Simulation summary

Task: estimate the r2SCAN shifted to the HSE06 gap result for RbFr₃F₄ [Cmmm, no. 65].
Answer: n∞ 1.56, high-frequency relative permittivity 2.43, n at 589 nm 1.57, optical anisotropy Δn in the long-wavelength limit 0.002, refractive-index anisotropy at 589 nm 0.002 and constringence 71

Q: What does r2SCAN+rVV10 shifted to the HSE06 gap give for UYPb₂S₆ [R3, no. 146]?
A: The n∞ is 2.69, the high-frequency relative permittivity is 7.22, the n at 589 nm is 2.97, the optical anisotropy Δn in the long-wavelength limit is 0.095, the refractive-index anisotropy at 589 nm is 0.138 and the direct-transition absorption onset at α = 1 × 10⁴ cm⁻¹ is 2.46 eV.

Task: estimate the r2SCAN shifted to the HSE06 gap result for Rb2GeCl2F4 [C2/m].
Answer: n∞ 1.54, high-frequency relative permittivity 2.37, n at 589 nm 1.55, optical anisotropy Δn in the long-wavelength limit 0.078, refractive-index anisotropy at 589 nm 0.084 and constringence 63

Task: estimate the r2SCAN+rVV10 shifted to the HSE06 gap result for Cs2NaSbCl6 double perovskite [Fm-3m].
Answer: n∞ 1.85, high-frequency relative permittivity 3.42, n at 589 nm 1.91, constringence 19, direct-transition absorption onset at α = 1 × 10⁴ cm⁻¹ 4.08 eV and computed absorption onset relative to the band gap 0.19 eV

Task: estimate the r2SCAN shifted to the HSE06 gap result for ST12 Ge.
Answer: n∞ 4.89, high-frequency relative permittivity 23.9, n at 589 nm 6.48, optical anisotropy Δn in the long-wavelength limit 0.469, refractive-index anisotropy at 589 nm 0.774 and direct-transition absorption onset at α = 1 × 10⁴ cm⁻¹ 0.99 eV
In the lab, Ge (Fd-3m) shows an electronic permittivity of 15.9. In the lab, Ge (amorphous) shows a refractive index of 4 (long-wavelength limit).

Task: estimate the r2SCAN shifted to the HSE06 gap result for Zn₂BiSbO₆ [R3, no. 146].
Answer: n∞ 2.09, high-frequency relative permittivity 4.35, n at 589 nm 2.15, optical anisotropy Δn in the long-wavelength limit 0.017, refractive-index anisotropy at 589 nm 0.024 and constringence 22

Q: What does r2SCAN shifted to the HSE06 gap give for PdSrTeO₆ [P312, no. 149]?
A: The n∞ is 2.10, the high-frequency relative permittivity is 4.40, the n at 589 nm is 2.19, the optical anisotropy Δn in the long-wavelength limit is 0.209, the refractive-index anisotropy at 589 nm is 0.256 and the constringence is 15.

Q: What does r2SCAN+rVV10 shifted to the HSE06 gap give for C₂₀H₁₀La₂O₁₈ [P1̄, no. 2]?
A: The n∞ is 1.77, the high-frequency relative permittivity is 3.15, the n at 589 nm is 1.82, the optical anisotropy Δn in the long-wavelength limit is 0.262, the refractive-index anisotropy at 589 nm is 0.300 and the constringence is 22.

Task: estimate the r2SCAN+U shifted to the HSE06 gap result for U₂YBa₃O₉ [Cm, no. 8].
Answer: n∞ 2.04, high-frequency relative permittivity 4.15, n at 589 nm 2.16, optical anisotropy Δn in the long-wavelength limit 0.028, refractive-index anisotropy at 589 nm 0.122 and direct-transition absorption onset at α = 1 × 10⁴ cm⁻¹ 2.22 eV

Q: What does r2SCAN shifted to the HSE06 gap give for CdMg₂Tl₃F₉ [P3̄m1, no. 164]?
A: The n∞ is 1.77, the high-frequency relative permittivity is 3.14, the n at 589 nm is 1.80, the optical anisotropy Δn in the long-wavelength limit is 0.000, the refractive-index anisotropy at 589 nm is 0.000 and the constringence is 34.

Q: What does r2SCAN+U shifted to the HSE06 gap give for Mo₈ZnO₁₀ [I4₁, no. 80]?
A: The n∞ is 3.30, the high-frequency relative permittivity is 10.9, the n at 589 nm is 3.51, the optical anisotropy Δn in the long-wavelength limit is 0.126, the refractive-index anisotropy at 589 nm is 0.333 and the direct-transition absorption onset at α = 1 × 10⁴ cm⁻¹ is 0.86 eV.

Task: estimate the r2SCAN+U shifted to the HSE06 gap result for VLiHP₂O₇ [P1̄, no. 2].
Answer: n∞ 1.65, high-frequency relative permittivity 2.72, n at 589 nm 1.66, optical anisotropy Δn in the long-wavelength limit 0.052, refractive-index anisotropy at 589 nm 0.053 and constringence 69

Task: estimate the r2SCAN shifted to the HSE06 gap result for PuFeTl₂O₈ [P1̄, no. 2].
Answer: n∞ 2.55, high-frequency relative permittivity 6.53, n at 589 nm 2.78, optical anisotropy Δn in the long-wavelength limit 0.636, refractive-index anisotropy at 589 nm 0.891 and direct-transition absorption onset at α = 1 × 10⁴ cm⁻¹ 1.57 eV

Q: What does r2SCAN shifted to the HSE06 gap give for SnPtSe [P2₁3, no. 198]?
A: The n∞ is 4.50, the high-frequency relative permittivity is 20.3, the n at 589 nm is 4.71, the direct-transition absorption onset at α = 1 × 10⁴ cm⁻¹ is 1.10 eV, the computed absorption onset relative to the band gap is 0.33 eV and the direct-transition absorption onset at α = 10 × 10⁴ cm⁻¹ is 1.39 eV.

Q: What does r2SCAN shifted to the HSE06 gap give for VAlO₄ [P1̄, no. 2]?
A: The n∞ is 1.98, the high-frequency relative permittivity is 3.92, the n at 589 nm is 2.04, the optical anisotropy Δn in the long-wavelength limit is 0.081, the refractive-index anisotropy at 589 nm is 0.088 and the constringence is 25.

Q: What does r2SCAN+rVV10 shifted to the HSE06 gap give for C₄H₈O₂S₂ [P2₁/c, no. 14]?
A: The n∞ is 1.71, the high-frequency relative permittivity is 2.92, the n at 589 nm is 1.73, the optical anisotropy Δn in the long-wavelength limit is 0.097, the refractive-index anisotropy at 589 nm is 0.102 and the constringence is 49.

Task: estimate the r2SCAN shifted to the HSE06 gap result for TaAlEuO₅ [C2/c, no. 15].
Answer: n∞ 2.16, high-frequency relative permittivity 4.65, n at 589 nm 2.45, optical anisotropy Δn in the long-wavelength limit 0.022, refractive-index anisotropy at 589 nm 0.326 and direct-transition absorption onset at α = 1 × 10⁴ cm⁻¹ 1.83 eV

Q: What does r2SCAN+rVV10 shifted to the HSE06 gap give for Ag₂SrBr₄ [C2/m, no. 12]?
A: The n∞ is 1.90, the high-frequency relative permittivity is 3.62, the n at 589 nm is 1.96, the optical anisotropy Δn in the long-wavelength limit is 0.060, the refractive-index anisotropy at 589 nm is 0.073 and the constringence is 22.

Task: estimate the r2SCAN shifted to the HSE06 gap + SOC result for LuTlFr₂F₆ [Fm3̄m, no. 225].
Answer: n∞ 1.63, high-frequency relative permittivity 2.67, n at 589 nm 1.65, constringence 45, direct-transition absorption onset at α = 1 × 10⁴ cm⁻¹ 5.81 eV and computed absorption onset relative to the band gap 0.19 eV

Q: What does r2SCAN shifted to the HSE06 gap give for PbAl₂Se₄O₁₂ [P1, no. 1]?
A: The n∞ is 1.91, the high-frequency relative permittivity is 3.64, the n at 589 nm is 1.94, the optical anisotropy Δn in the long-wavelength limit is 0.119, the refractive-index anisotropy at 589 nm is 0.129 and the constringence is 36.

Task: estimate the r2SCAN+U shifted to the HSE06 gap result for Li5Mn2CrO8 [C2/m].
Answer: n∞ 2.17, high-frequency relative permittivity 4.73, n at 589 nm 2.27, optical anisotropy Δn in the long-wavelength limit 0.216, refractive-index anisotropy at 589 nm 0.260 and direct-transition absorption onset at α = 1 × 10⁴ cm⁻¹ 3.12 eV

Task: estimate the r2SCAN shifted to the HSE06 gap result for V₂CaTeO₈ [C2/m, no. 12].
Answer: n∞ 2.21, high-frequency relative permittivity 4.89, n at 589 nm 2.37, optical anisotropy Δn in the long-wavelength limit 0.059, refractive-index anisotropy at 589 nm 0.126 and constringence 7.8

Q: What does r2SCAN+U shifted to the HSE06 gap give for PuFeRa₂O₆ [Fm3̄m, no. 225]?
A: The n∞ is 2.19, the high-frequency relative permittivity is 4.82, the n at 589 nm is 2.27, the constringence is 18, the direct-transition absorption onset at α = 1 × 10⁴ cm⁻¹ is 2.86 eV and the computed absorption onset relative to the band gap is 0.16 eV.

Q: What does r2SCAN+rVV10 shifted to the HSE06 gap give for BiCaNaCl₆ [P3̄1c, no. 163]?
A: The n∞ is 1.85, the high-frequency relative permittivity is 3.44, the n at 589 nm is 1.90, the optical anisotropy Δn in the long-wavelength limit is 0.040, the refractive-index anisotropy at 589 nm is 0.043 and the constringence is 24.

Task: estimate the r2SCAN+U shifted to the HSE06 gap result for CoLiF₆ [P1̄, no. 2].
Answer: n∞ 1.96, high-frequency relative permittivity 3.86, n at 589 nm 2.13, optical anisotropy Δn in the long-wavelength limit 0.034, refractive-index anisotropy at 589 nm 0.057 and constringence 6.2

Q: What does r2SCAN+U+rVV10 shifted to the HSE06 gap give for InMnBr₂Cl [P2₁/m, no. 11]?
A: The n∞ is 2.06, the high-frequency relative permittivity is 4.25, the n at 589 nm is 2.15, the optical anisotropy Δn in the long-wavelength limit is 0.057, the refractive-index anisotropy at 589 nm is 0.079 and the constringence is 16.

Q: What does r2SCAN+U shifted to the HSE06 gap give for CoMn₂Ti₃P₆O₂₄ [P1, no. 1]?
A: The n∞ is 1.84, the high-frequency relative permittivity is 3.38, the n at 589 nm is 1.90, the optical anisotropy Δn in the long-wavelength limit is 0.033, the refractive-index anisotropy at 589 nm is 0.042 and the direct-transition absorption onset at α = 1 × 10⁴ cm⁻¹ is 2.75 eV.

Q: What does r2SCAN+rVV10 shifted to the HSE06 gap give for C₆H₁₅ClN₄O₂ [P1, no. 1]?
A: The n∞ is 1.63, the high-frequency relative permittivity is 2.66, the n at 589 nm is 1.65, the optical anisotropy Δn in the long-wavelength limit is 0.100, the refractive-index anisotropy at 589 nm is 0.105 and the constringence is 55.

Task: estimate the r2SCAN+U shifted to the HSE06 gap result for NaCoS₂O₈ [C2/m, no. 12].
Answer: n∞ 1.86, high-frequency relative permittivity 3.45, n at 589 nm 2.07, optical anisotropy Δn in the long-wavelength limit 0.078, refractive-index anisotropy at 589 nm 0.212 and direct-transition absorption onset at α = 1 × 10⁴ cm⁻¹ 2.38 eV

Task: estimate the r2SCAN shifted to the HSE06 gap + SOC result for K₂RbCsI₄ [P2/m, no. 10].
Answer: n∞ 1.71, high-frequency relative permittivity 2.94, n at 589 nm 1.75, optical anisotropy Δn in the long-wavelength limit 0.003, refractive-index anisotropy at 589 nm 0.004 and constringence 26

Q: What does r2SCAN+rVV10 shifted to the HSE06 gap give for PuK₂I₄Cl₂ [C2/m, no. 12]?
A: The n∞ is 2.03, the high-frequency relative permittivity is 4.14, the n at 589 nm is 2.27, the optical anisotropy Δn in the long-wavelength limit is 0.197, the refractive-index anisotropy at 589 nm is 0.479 and the direct-transition absorption onset at α = 1 × 10⁴ cm⁻¹ is 1.70 eV.

Task: estimate the r2SCAN shifted to the HSE06 gap result for PbCdF6 [P-31c].
Answer: n∞ 1.58, high-frequency relative permittivity 2.49, n at 589 nm 1.60, optical anisotropy Δn in the long-wavelength limit 0.017, refractive-index anisotropy at 589 nm 0.018 and constringence 35